We ran r2SCAN+rVV10 on Mg$_2$CdZn$_2$Se$_5$ (magnesium cadmium zinc selenide) (space group Imm2) and found that its lattice thermal conductivity along a at 300 K by the Boltzmann equation in r2SCAN is 7.97 W/(m K), its lattice thermal conductivity along b at 300 K by the Boltzmann equation in r2SCAN is 4.89 W/(m K), its lattice thermal conductivity along c at 300 K by the Boltzmann equation in r2SCAN is 6.56 W/(m K), its free path beyond which half of the heat is carried at 300 K by the Boltzmann equation in r2SCAN is 101.6 nm, its mean lattice thermal conductivity with one isotope of each element at 300 K by the Boltzmann equation in r2SCAN is 6.69 W/(m K) and its share of the heat-carrying phonons' scattering that is by four-phonon collisions in r2SCAN with dispersion forces at 300 K is 15.5 %. When Sr$_2$MnAs$_2$ (strontium manganese arsenide) (space group Ibam) is calculated with r2SCAN+rVV10 (remark: without scattering by spins), the lattice thermal conductivity along a at 300 K by the Boltzmann equation in r2SCAN is 2.53 W/(m K), the lattice thermal conductivity along b at 300 K by the Boltzmann equation in r2SCAN is 2.24 W/(m K), the lattice thermal conductivity along c at 300 K by the Boltzmann equation in r2SCAN is 3.73 W/(m K), the mean lattice thermal conductivity with one isotope of each element at 300 K by the Boltzmann equation in r2SCAN is 2.84 W/(m K) and the lattice thermal conductivity in its best direction at 300 K by the Boltzmann equation in r2SCAN is 3.73 W/(m K). We ran r2SCAN+rVV10 on Cu$_2$InBSe$_4$ (space group I$\bar{4}$) and found that its lattice thermal conductivity along a at 300 K by the Boltzmann equation in r2SCAN is 3.74 W/(m K), its lattice thermal conductivity along b at 300 K by the Boltzmann equation in r2SCAN is 3.74 W/(m K), its lattice thermal conductivity along c at 300 K by the Boltzmann equation in r2SCAN is 3.46 W/(m K), its free path beyond which half of the heat is carried at 300 K by the Boltzmann equation in r2SCAN is 70.7 nm, its mean lattice thermal conductivity with one isotope of each element at 300 K by the Boltzmann equation in r2SCAN is 3.72 W/(m K) and its share of the heat-carrying phonons' scattering that is by four-phonon collisions at 300 K by the Boltzmann equation in r2SCAN is 10.9 %. When Cu2ZnGeTe2S2 (space group C2) is calculated with r2SCAN+rVV10, the lattice thermal conductivity along a at 300 K by the Boltzmann equation in r2SCAN is 6.63 W/(m K), the lattice thermal conductivity along b at 300 K by the Boltzmann equation in r2SCAN is 6.93 W/(m K), the lattice thermal conductivity along c at 300 K by the Boltzmann equation in r2SCAN is 7.19 W/(m K), the free path beyond which half of the heat is carried at 300 K by the Boltzmann equation in r2SCAN is 138.2 nm, the mean lattice thermal conductivity with one isotope of each element at 300 K by the Boltzmann equation in r2SCAN is 6.98 W/(m K) and the share of the heat-carrying phonons' scattering that is by four-phonon collisions at 300 K by the Boltzmann equation in r2SCAN is 12.7 %. When SrSiTeO$_6$ (space group P312) is calculated with r²SCAN, the lattice thermal conductivity along a at 300 K by the Boltzmann equation in r2SCAN is 12.84 W/(m K), the lattice thermal conductivity along b at 300 K by the Boltzmann equation in r2SCAN is 12.84 W/(m K), the lattice thermal conductivity along c at 300 K by the Boltzmann equation in r2SCAN is 6.29 W/(m K), the free path beyond which half of the heat is carried at 300 K by the Boltzmann equation in r2SCAN is 34.9 nm, the mean lattice thermal conductivity with one isotope of each element at 300 K by the Boltzmann equation in r2SCAN is 10.79 W/(m K) and the share of the heat-carrying phonons' scattering that is by four-phonon collisions at 300 K by the Boltzmann equation in r2SCAN is 5.2 %. When spinel CdRh$_2$O$_4$ is calculated with r²SCAN, the lattice thermal conductivity along a at 300 K by the Boltzmann equation in r2SCAN is 25.14 W/(m K), the lattice thermal conductivity along b at 300 K by the Boltzmann equation in r2SCAN is 25.14 W/(m K), the lattice thermal conductivity along c at 300 K by the Boltzmann equation in r2SCAN is 25.14 W/(m K), the free path beyond which half of the heat is carried at 300 K by the Boltzmann equation in r2SCAN is 117.6 nm, the mean lattice thermal conductivity with one isotope of each element at 300 K by the Boltzmann equation in r2SCAN is 25.45 W/(m K) and the share of the heat-carrying phonons' scattering that is by four-phonon collisions at 300 K by the Boltzmann equation in r2SCAN is 4.4 %. When CdAl$_4$Sb$_4$S (space group R3m) is calculated with r²SCAN, the lattice thermal conductivity along a at 300 K by the Boltzmann equation in r2SCAN is 15.04 W/(m K), the lattice thermal conductivity along b at 300 K by the Boltzmann equation in r2SCAN is 15.04 W/(m K), the lattice thermal conductivity along c at 300 K by the Boltzmann equation in r2SCAN is 7.91 W/(m K), the free path beyond which half of the heat is carried at 300 K by the Boltzmann equation in r2SCAN is 95.2 nm, the mean lattice thermal conductivity with one isotope of each element at 300 K by the Boltzmann equation in r2SCAN is 12.96 W/(m K) and the share of the heat-carrying phonons' scattering that is by four-phonon collisions at 300 K by the Boltzmann equation in r2SCAN is 19.1 %. When stannite CuZn2InS4 (space group I-42m) is calculated with r²SCAN, the lattice thermal conductivity along a at 300 K by the Boltzmann equation in r2SCAN is 13.70 W/(m K), the lattice thermal conductivity along b at 300 K by the Boltzmann equation in r2SCAN is 13.70 W/(m K), the lattice thermal conductivity along c at 300 K by the Boltzmann equation in r2SCAN is 13.58 W/(m K), the free path beyond which half of the heat is carried at 300 K by the Boltzmann equation in r2SCAN is 239.9 nm, the mean lattice thermal conductivity with one isotope of each element at 300 K by the Boltzmann equation in r2SCAN is 13.85 W/(m K) and the share of the heat-carrying phonons' scattering that is by four-phonon collisions at 300 K by the Boltzmann equation in r2SCAN is 17.0 %. When Na$_2$Te (disodium telluride) (space group Fm$\bar{3}$m) is calculated with r²SCAN, the lattice thermal conductivity along a at 300 K by the Boltzmann equation in r2SCAN is 3.87 W/(m K), the lattice thermal conductivity along b at 300 K by the Boltzmann equation in r2SCAN is 3.87 W/(m K), the lattice thermal conductivity along c at 300 K by the Boltzmann equation in r2SCAN is 3.87 W/(m K), the free path beyond which half of the heat is carried at 300 K by the Boltzmann equation in r2SCAN is 30.3 nm, the mean lattice thermal conductivity with one isotope of each element at 300 K by the Boltzmann equation in r2SCAN is 3.90 W/(m K) and the share of the heat-carrying phonons' scattering that is by four-phonon collisions at 300 K by the Boltzmann equation in r2SCAN is 12.0 %. We ran r²SCAN on fergusonite gadolinium orthoniobate (remark: without scattering by spins) and found that its lattice thermal conductivity along a at 300 K by the Boltzmann equation in r2SCAN is 4.93 W/(m K), its lattice thermal conductivity along b at 300 K by the Boltzmann equation in r2SCAN is 3.88 W/(m K), its lattice thermal conductivity along c at 300 K by the Boltzmann equation in r2SCAN is 4.99 W/(m K), its mean lattice thermal conductivity with one isotope of each element at 300 K by the Boltzmann equation in r2SCAN is 4.68 W/(m K) and its lattice thermal conductivity in its best direction at 300 K by the Boltzmann equation in r2SCAN is 5.23 W/(m K). When MgTe (magnesium telluride) (space group F$\bar{4}$3m) is calculated with r²SCAN, the lattice thermal conductivity along a at 300 K by the Boltzmann equation in r2SCAN is 18.13 W/(m K), the lattice thermal conductivity along b at 300 K by the Boltzmann equation in r2SCAN is 18.13 W/(m K), the lattice thermal conductivity along c at 300 K by the Boltzmann equation in r2SCAN is 18.13 W/(m K), the free path beyond which half of the heat is carried at 300 K by the Boltzmann equation in r2SCAN is 122.3 nm, the mean lattice thermal conductivity with one isotope of each element at 300 K by the Boltzmann equation in r2SCAN is 19.22 W/(m K) and the share of the heat-carrying phonons' scattering that is by four-phonon collisions at 300 K by the Boltzmann equation in r2SCAN is 19.0 %. We ran r²SCAN on HgCdSeS (space group R3m) and found that its lattice thermal conductivity along a at 300 K by the Boltzmann equation in r2SCAN is 1.33 W/(m K), its lattice thermal conductivity along b at 300 K by the Boltzmann equation in r2SCAN is 1.33 W/(m K), its lattice thermal conductivity along c at 300 K by the Boltzmann equation in r2SCAN is 0.74 W/(m K), its free path beyond which half of the heat is carried at 300 K by the Boltzmann equation in r2SCAN is 7.6 nm, its mean lattice thermal conductivity with one isotope of each element at 300 K by the Boltzmann equation in r2SCAN is 1.14 W/(m K) and its share of the heat-carrying phonons' scattering that is by four-phonon collisions at 300 K by the Boltzmann equation in r2SCAN is 43.0 %. When La$_3$AlS$_6$ (lanthanum aluminum sulfide) (space group Cmc2$_1$) is calculated with r2SCAN+rVV10, the lattice thermal conductivity along a at 300 K by the Boltzmann equation in r2SCAN is 3.33 W/(m K), the lattice thermal conductivity along b at 300 K by the Boltzmann equation in r2SCAN is 2.82 W/(m K), the lattice thermal conductivity along c at 300 K by the Boltzmann equation in r2SCAN is 3.92 W/(m K), the free path beyond which half of the heat is carried at 300 K by the Boltzmann equation in r2SCAN is 83.0 nm, the mean lattice thermal conductivity with one isotope of each element at 300 K by the Boltzmann equation in r2SCAN is 3.37 W/(m K) and the share of the heat-carrying phonons' scattering that is by four-phonon collisions at 300 K by the Boltzmann equation in r2SCAN is 4.0 %. When Cu$_2$InAlSeS$_3$ (space group P1) is calculated with r²SCAN, the lattice thermal conductivity along a at 300 K by the Boltzmann equation in r2SCAN is 5.70 W/(m K), the lattice thermal conductivity along b at 300 K by the Boltzmann equation in r2SCAN is 5.48 W/(m K), the lattice thermal conductivity along c at 300 K by the Boltzmann equation in r2SCAN is 5.54 W/(m K), the free path beyond which half of the heat is carried at 300 K by the Boltzmann equation in r2SCAN is 168.9 nm, the mean lattice thermal conductivity with one isotope of each element at 300 K by the Boltzmann equation in r2SCAN is 5.61 W/(m K) and the share of the heat-carrying phonons' scattering that is by four-phonon collisions at 300 K by the Boltzmann equation in r2SCAN is 13.8 %. When Ti2SnO6 (space group P-31m) is calculated with r²SCAN, the lattice thermal conductivity along a at 300 K by the Boltzmann equation in r2SCAN is 7.89 W/(m K), the lattice thermal conductivity along b at 300 K by the Boltzmann equation in r2SCAN is 7.89 W/(m K), the lattice thermal conductivity along c at 300 K by the Boltzmann equation in r2SCAN is 7.65 W/(m K), the free path beyond which half of the heat is carried at 300 K by the Boltzmann equation in r2SCAN is 84.9 nm, the mean lattice thermal conductivity with one isotope of each element at 300 K by the Boltzmann equation in r2SCAN is 7.86 W/(m K) and the share of the heat-carrying phonons' scattering that is by four-phonon collisions at 300 K by the Boltzmann equation in r2SCAN is 13.5 %. When spinel magnesium cobaltite is calculated with r²SCAN, the lattice thermal conductivity along a at 300 K by the Boltzmann equation in r2SCAN is 64.22 W/(m K), the lattice thermal conductivity along b at 300 K by the Boltzmann equation in r2SCAN is 64.22 W/(m K), the lattice thermal conductivity along c at 300 K by the Boltzmann equation in r2SCAN is 64.22 W/(m K), the free path beyond which half of the heat is carried at 300 K by the Boltzmann equation in r2SCAN is 199.3 nm, the mean lattice thermal conductivity with one isotope of each element at 300 K by the Boltzmann equation in r2SCAN is 64.98 W/(m K) and the share of the heat-carrying phonons' scattering that is by four-phonon collisions at 300 K by the Boltzmann equation in r2SCAN is 2.0 %. When Lu2Mo4O15 (space group P21/c) is calculated with r²SCAN, the lattice thermal conductivity along a at 300 K by the Boltzmann equation in r2SCAN is 1.30 W/(m K), the lattice thermal conductivity along b at 300 K by the Boltzmann equation in r2SCAN is 1.37 W/(m K), the lattice thermal conductivity along c at 300 K by the Boltzmann equation in r2SCAN is 1.03 W/(m K), the free path beyond which half of the heat is carried at 300 K by the Boltzmann equation in r2SCAN is 14.6 nm, the mean lattice thermal conductivity with one isotope of each element at 300 K by the Boltzmann equation in r2SCAN is 1.23 W/(m K) and the share of the heat-carrying phonons' scattering that is by four-phonon collisions at 300 K by the Boltzmann equation in r2SCAN is 31.3 %. When PdSi$_{64}$ (palladium silicide) (space group P$\bar{4}$3m) is calculated with r²SCAN, the lattice thermal conductivity along a at 300 K by the Boltzmann equation in r2SCAN is 7.67 W/(m K), the lattice thermal conductivity along b at 300 K by the Boltzmann equation in r2SCAN is 7.67 W/(m K), the lattice thermal conductivity along c at 300 K by the Boltzmann equation in r2SCAN is 7.67 W/(m K), the free path beyond which half of the heat is carried at 300 K by the Boltzmann equation in r2SCAN is 11.1 nm, the mean lattice thermal conductivity with one isotope of each element at 300 K by the Boltzmann equation in r2SCAN is 7.83 W/(m K) and the share of the heat-carrying phonons' scattering that is by four-phonon collisions at 300 K by the Boltzmann equation in r2SCAN is 7.1 %. We ran r²SCAN on Cu$_2$ZnSiTeSe$_3$ (space group Cm) and found that its lattice thermal conductivity along a at 300 K by the Boltzmann equation in r2SCAN is 5.48 W/(m K), its lattice thermal conductivity along b at 300 K by the Boltzmann equation in r2SCAN is 5.09 W/(m K), its lattice thermal conductivity along c at 300 K by the Boltzmann equation in r2SCAN is 5.18 W/(m K), its free path beyond which half of the heat is carried at 300 K by the Boltzmann equation in r2SCAN is 135.7 nm, its mean lattice thermal conductivity with one isotope of each element at 300 K by the Boltzmann equation in r2SCAN is 5.31 W/(m K) and its share of the heat-carrying phonons' scattering that is by four-phonon collisions at 300 K by the Boltzmann equation in r2SCAN is 12.2 %. When Al7BN8 (space group Cm) is calculated with r²SCAN, the lattice thermal conductivity along a at 300 K by the Boltzmann equation in r2SCAN is 51.18 W/(m K), the lattice thermal conductivity along b at 300 K by the Boltzmann equation in r2SCAN is 47.60 W/(m K), the lattice thermal conductivity along c at 300 K by the Boltzmann equation in r2SCAN is 47.37 W/(m K), the free path beyond which half of the heat is carried at 300 K by the Boltzmann equation in r2SCAN is 133.2 nm, the mean lattice thermal conductivity with one isotope of each element at 300 K by the Boltzmann equation in r2SCAN is 51.01 W/(m K) and the share of the heat-carrying phonons' scattering that is by four-phonon collisions at 300 K by the Boltzmann equation in r2SCAN is 3.0 %. When CaLu2O4 (space group Pnma) is calculated with r²SCAN, the lattice thermal conductivity along a at 300 K by the Boltzmann equation in r2SCAN is 2.04 W/(m K), the lattice thermal conductivity along b at 300 K by the Boltzmann equation in r2SCAN is 5.26 W/(m K), the lattice thermal conductivity along c at 300 K by the Boltzmann equation in r2SCAN is 2.02 W/(m K), the free path beyond which half of the heat is carried at 300 K by the Boltzmann equation in r2SCAN is 13.9 nm, the mean lattice thermal conductivity with one isotope of each element at 300 K by the Boltzmann equation in r2SCAN is 3.12 W/(m K) and the share of the heat-carrying phonons' scattering that is by four-phonon collisions at 300 K by the Boltzmann equation in r2SCAN is 13.6 %. We ran r2SCAN+D4 on GaS (gallium monosulfide) (space group R3m) and found that its lattice thermal conductivity along a at 300 K by the Boltzmann equation in r2SCAN is 40.68 W/(m K), its lattice thermal conductivity along b at 300 K by the Boltzmann equation in r2SCAN is 40.68 W/(m K), its lattice thermal conductivity along c at 300 K by the Boltzmann equation in r2SCAN is 2.47 W/(m K), its share of the heat-carrying phonons' scattering that is by four-phonon collisions at 300 K by the Boltzmann equation in r2SCAN is 10.7 %, its free path beyond which half of the heat is carried at 300 K by the Boltzmann equation in r2SCAN is 126.4 nm and its mean lattice thermal conductivity with one isotope of each element at 300 K by the Boltzmann equation in r2SCAN is 30.11 W/(m K). Experiment gives GaS (P63/mmc) a thermal conductivity of 10 W/(m K) (single crystal, in the basal plane, 295 K, steady-state heat flow). When In$_2$TeS$_4$ (space group I4/m) is calculated with r2SCAN+rVV10, the lattice thermal conductivity along a at 300 K by the Boltzmann equation in r2SCAN is 3.97 W/(m K), the lattice thermal conductivity along b at 300 K by the Boltzmann equation in r2SCAN is 3.97 W/(m K), the lattice thermal conductivity along c at 300 K by the Boltzmann equation in r2SCAN is 4.54 W/(m K), the free path beyond which half of the heat is carried at 300 K by the Boltzmann equation in r2SCAN is 49.6 nm, the mean lattice thermal conductivity with one isotope of each element at 300 K by the Boltzmann equation in r2SCAN is 4.18 W/(m K) and the share of the heat-carrying phonons' scattering that is by four-phonon collisions at 300 K by the Boltzmann equation in r2SCAN is 10.0 %. When BaSr$_2$O$_3$ (barium strontium oxide) (space group P$\bar{3}$m1) is calculated with r²SCAN, the lattice thermal conductivity along a at 300 K by the Boltzmann equation in r2SCAN is 4.24 W/(m K), the lattice thermal conductivity along b at 300 K by the Boltzmann equation in r2SCAN is 4.24 W/(m K), the lattice thermal conductivity along c at 300 K by the Boltzmann equation in r2SCAN is 4.16 W/(m K), the free path beyond which half of the heat is carried at 300 K by the Boltzmann equation in r2SCAN is 19.4 nm, the mean lattice thermal conductivity with one isotope of each element at 300 K by the Boltzmann equation in r2SCAN is 4.22 W/(m K) and the share of the heat-carrying phonons' scattering that is by four-phonon collisions at 300 K by the Boltzmann equation in r2SCAN is 10.5 %.